{"formula": "CdZnGeO4", "sg": "Imma", "xc": "hybrid DFT (HSE06)", "calculated width of the largest electronic gap close to E_F [eV]": 2.592, "calculated gap between the highest occupied and lowest unoccupied levels [eV]": 2.592}
{"formula": "MgCdZn4Te6", "sg": "P3m1", "case": "neutral Cd monovacancy (V_Cd), 48-atom cell", "xc": "hybrid DFT (HSE06)", "calculated width of the largest electronic gap close to E_F [eV]": 1.735, "calculated gap between the highest occupied and lowest unoccupied levels [eV]": 0.000}
{"formula": "Hf3TiSSe7", "sg": "P3m1", "case": "neutral Ti-on-Hf antisite (site 2 of 3), 36-atom cell", "xc": "B3PW91", "calculated width of the largest electronic gap close to E_F [eV]": 1.099, "calculated gap between the highest occupied and lowest unoccupied levels [eV]": 1.099}
{"formula": "Cu2CdSiS3Se", "sg": "Cm", "case": "substitutional As on the S site (As_S) (site 1 of 2), 1 in 12", "xc": "hybrid DFT (HSE06)", "calculated width of the largest electronic gap close to E_F [eV]": 1.407, "calculated gap between the highest occupied and lowest unoccupied levels [eV]": 0.000}
{"formula": "Ag2AsOF5", "sg": "Imm2", "case": "substitutional S on the O site (S_O), 1 in 4", "xc": "hybrid DFT (HSE06)", "calculated width of the largest electronic gap close to E_F [eV]": 2.778, "calculated gap between the highest occupied and lowest unoccupied levels [eV]": 2.778}
{"formula": "La3AlO6", "sg": "Cmc21", "case": "substitutional Se on the O site (Se_O) (site 3 of 4), 1 in 24", "xc": "DFT (r2SCAN)", "calculated width of the largest electronic gap close to E_F [eV]": 4.173, "calculated gap between the highest occupied and lowest unoccupied levels [eV]": 4.173}
{"formula": "Rb2PdI6", "sg": "Fm-3m", "xc": "r2SCANh", "calculated width of the largest electronic gap close to E_F [eV]": 0.570, "calculated gap between the highest occupied and lowest unoccupied levels [eV]": 0.570}
{"formula": "YGaF6", "sg": "Fm-3m", "case": "Hf substituting for Y, 1 in 8", "xc": "vdW-DF3-opt2", "calculated width of the largest electronic gap close to E_F [eV]": 6.114, "calculated gap between the highest occupied and lowest unoccupied levels [eV]": 0.000}
{"formula": "Cu2HgSiS4", "sg": "Pmn21", "xc": "LMBJ", "calculated width of the largest electronic gap close to E_F [eV]": 0.950, "calculated gap between the highest occupied and lowest unoccupied levels [eV]": 0.950}
{"formula": "MnGa2O4", "sg": "I-4", "case": "Pb substituting for Ga (site 2 of 2), 1 in 10", "xc": "SCAN+rVV10", "calculated width of the largest electronic gap close to E_F [eV]": 1.091, "calculated gap between the highest occupied and lowest unoccupied levels [eV]": 0.265}
{"formula": "Mg3Cd2Zn3Se8", "sg": "Pm", "xc": "hybrid DFT (HSE06)", "calculated width of the largest electronic gap close to E_F [eV]": 2.292, "calculated gap between the highest occupied and lowest unoccupied levels [eV]": 2.292}
{"formula": "Sc2CoSnO6", "sg": "R3", "case": "P substituting for O (site 1 of 2), 1 in 24", "xc": "DFT (r2SCAN)", "calculated width of the largest electronic gap close to E_F [eV]": 0.821, "calculated gap between the highest occupied and lowest unoccupied levels [eV]": 0.821}
{"formula": "BaH2Sn2O4", "sg": "P21/m", "case": "substitutional Cs on the Ba site (Cs_Ba), 1 in 4", "xc": "DFT (PBEsol)", "calculated width of the largest electronic gap close to E_F [eV]": 1.821, "calculated gap between the highest occupied and lowest unoccupied levels [eV]": 0.000}
{"formula": "Na3InP2O8", "sg": "C2/m", "case": "substitutional Se on the O site (Se_O) (site 3 of 3), 1 in 24", "xc": "GW (G₀W₀@r2SCAN)", "calculated width of the largest electronic gap close to E_F [eV]": 5.804, "calculated gap between the highest occupied and lowest unoccupied levels [eV]": 5.804}
{"formula": "Na2CaZn2O4", "sg": "C2/m", "case": "substitutional Au on the Zn site (Au_Zn), 1 in 6", "xc": "hybrid DFT (HSE06)", "calculated width of the largest electronic gap close to E_F [eV]": 1.988, "calculated gap between the highest occupied and lowest unoccupied levels [eV]": 1.248, "net magnetic moment of the simulation cell (spin only) [μB]": 1, "maximum local spin moment [μB]": 0.255}
{"formula": "KTe3O6F", "sg": "R-3", "case": "neutral O self-interstitial (O_i), 44-atom cell", "xc": "hybrid DFT (HSE06)", "calculated width of the largest electronic gap close to E_F [eV]": 3.949, "calculated gap between the highest occupied and lowest unoccupied levels [eV]": 3.949}
{"formula": "AgIn4AlSe8", "sg": "P-42m", "xc": "HISS", "calculated width of the largest electronic gap close to E_F [eV]": 1.702, "calculated gap between the highest occupied and lowest unoccupied levels [eV]": 1.702}
{"formula": "SrMnBi2", "sg": "C2", "case": "neutral Bi monovacancy (V_Bi) (8-fold site), 32-atom cell", "xc": "hybrid DFT (HSE06)", "remark": "doubtful", "calculated width of the largest electronic gap close to E_F [eV]": 0.451, "calculated gap between the highest occupied and lowest unoccupied levels [eV]": 0.451, "net magnetic moment of the simulation cell (spin only) [μB]": 1}
{"formula": "CsCaHF2", "sg": "P4/mmm", "case": "Rb substituting for Cs, 1 in 8", "xc": "hybrid DFT (HSE06)", "calculated width of the largest electronic gap close to E_F [eV]": 5.497, "calculated gap between the highest occupied and lowest unoccupied levels [eV]": 5.497}
{"formula": "BaCaSbBr", "sg": "R-3m", "case": "neutral Ca monovacancy (V_Ca), 32-atom cell", "xc": "r2SCAN+D3(BJ)-ATM", "calculated width of the largest electronic gap close to E_F [eV]": 1.673, "calculated gap between the highest occupied and lowest unoccupied levels [eV]": 0.149}
{"formula": "Cd5ZnTe6", "sg": "Pm", "case": "neutral Cd vacancy (site 4 of 5), 24-atom cell", "xc": "r2SCAN+SOC", "calculated width of the largest electronic gap close to E_F [eV]": 1.006, "calculated gap between the highest occupied and lowest unoccupied levels [eV]": 0.000}
{"formula": "Al2SiS", "sg": "I-42d", "case": "Se substituting for S, 10% Se", "xc": "hybrid DFT (HSE06)", "calculated width of the largest electronic gap close to E_F [eV]": 1.739, "calculated gap between the highest occupied and lowest unoccupied levels [eV]": 1.739}
{"formula": "Ba2AuO2Br", "sg": "R-3m", "case": "substitutional Te on the Br site (Te_Br), 1 in 4", "xc": "vdW-DF2", "calculated width of the largest electronic gap close to E_F [eV]": 2.340, "calculated gap between the highest occupied and lowest unoccupied levels [eV]": 0.000}
{"formula": "TiS3", "sg": "P21/m", "case": "substitutional Ir on the S site (Ir_S) (site 2 of 3), 1 in 24", "xc": "HSEsol", "remark": "doubtful", "calculated width of the largest electronic gap close to E_F [eV]": 0.793, "expt.": "undoped TiS3 (P21/m): band gap = 1.3 eV"}
{"formula": "wolframite-type MgMoO4", "sg": "P2/c", "case": "substitutional Re on the Mg site (Re_Mg), 1 in 4", "xc": "DFT (LDA)", "calculated width of the largest electronic gap close to E_F [eV]": 1.814, "calculated gap between the highest occupied and lowest unoccupied levels [eV]": 0.000, "expt.": "MgMoO4 (C2/m): optical gap = 4.97 eV (the energy at which the edge's Urbach tails converge, from 100 to 500 K, by optical absorption, on a single crystal)"}
{"formula": "K2TeBr4I2", "sg": "I4/m", "case": "neutral K monovacancy (V_K), 36-atom cell", "xc": "DFT (LDA)", "calculated width of the largest electronic gap close to E_F [eV]": 1.776, "calculated gap between the highest occupied and lowest unoccupied levels [eV]": 0.000}
{"formula": "BaCu2O2", "sg": "I41/amd", "case": "substitutional S on the O site (S_O), 1 in 12", "xc": "PBEsol+U", "calculated width of the largest electronic gap close to E_F [eV]": 1.756, "calculated gap between the highest occupied and lowest unoccupied levels [eV]": 1.756}
{"formula": "pyrite-type GeN2", "sg": "Pa-3", "xc": "DD-PBE0", "calculated width of the largest electronic gap close to E_F [eV]": 3.745, "calculated gap between the highest occupied and lowest unoccupied levels [eV]": 3.745}
{"formula": "InAl3P4", "sg": "P-4m2", "case": "neutral P interstitial, 64-atom cell", "xc": "hybrid DFT (HSE06)", "calculated width of the largest electronic gap close to E_F [eV]": 1.759, "calculated gap between the highest occupied and lowest unoccupied levels [eV]": 0.000}
{"formula": "RbK3Na2Bi2", "sg": "P3m1", "xc": "DFT (r2SCAN)", "calculated width of the largest electronic gap close to E_F [eV]": 0.357, "calculated gap between the highest occupied and lowest unoccupied levels [eV]": 0.357}
{"formula": "Ba3W2O9", "sg": "R-3c", "xc": "r2SCAN0", "calculated width of the largest electronic gap close to E_F [eV]": 6.066, "calculated gap between the highest occupied and lowest unoccupied levels [eV]": 6.066}
{"formula": "Y4S3O4", "sg": "Amm2", "case": "neutral Y monovacancy (V_Y) (site 1 of 3), 33-atom cell", "xc": "DFT (r2SCAN)", "remark": "doubtful: the moment doesn't fit the electron count, so bands are partly filled on this k-mesh", "calculated width of the largest electronic gap close to E_F [eV]": 1.965, "calculated gap between the highest occupied and lowest unoccupied levels [eV]": 0.000}